DFT results

compound & space group & system & experiment & method & remark & result \\
\hline
MoO6TiV(100) surface & P4_2nm, no. 102 & 7.0 Å film & - & HISS & - & calculated bandgap energy 1.82 eV \\
CeSiO4 & I41/amd & - & formation enthalpy = -1972 kJ/mol, or -3.406 eV/atom (powder, 298 K, oxide melt solution calorimetry) & TM & doubtful: it includes the strain energy of another functional's geometry & enthalpy of formation -3.20 eV/atom \\
BaAl2S4 & I422 & (100) surface, 3.8 Å film & - & HSE06+BSE & - & binding energy E_bind of the lowest momentum-direct exciton 1.601 eV; energy of the lowest optically active exciton 2.951 eV \\
Al2Pt8Rh & C2/m, no. 12 & - & - & TM & - & calculated bandgap energy 0.00 eV \\